Formula & Space group & System & Method & Result & expt. \\
\hline
tetragonal zirconium(IV) oxide & - & -4.5% biaxial strain in the (100) plane & GGA-PBE & volume 10.9 Å³/atom & unstrained ZrO2 (P42/nmc): volume = 11.16 Å³/atom (diffraction) \\
Sc2GaBiO6 & Cm & - & SevenNet-0 (machine-learned potential) & volume 12.2 Å³/atom & - \\
CdHgZn$_{3}$Te$_{5}$ & No. 8 & Cm order with 67% unlike pairs & GGA-PBEsol & volume 30.2 Å³/atom & - \\
TaFeAl$_{10}$ & No. 149 & - & PET-OMat-S (machine-learned potential) & incompressibility 111 GPa & - \\
trigonal InGaAl₄N₆ & P3m1, trigonal & - & GGA-PBEsol & heat of formation -1.06 eV/atom & - \\
AgCuBr2 & R-3m & - & GGA-PBE & calculated minimum direct energy gap 0.192 eV & - \\
ZnSiN2 & P-6m2 & - & PBE+D3(BJ) & volume 11.5 Å³/atom & - \\
AlCu & No. 123 & - & PET-OMat-S (machine-learned potential) & heat of formation -0.06 eV/atom & AlCu (C2/m): formation enthalpy = -9.8 kcal/mol, or -0.212 eV/atom (298 K) \\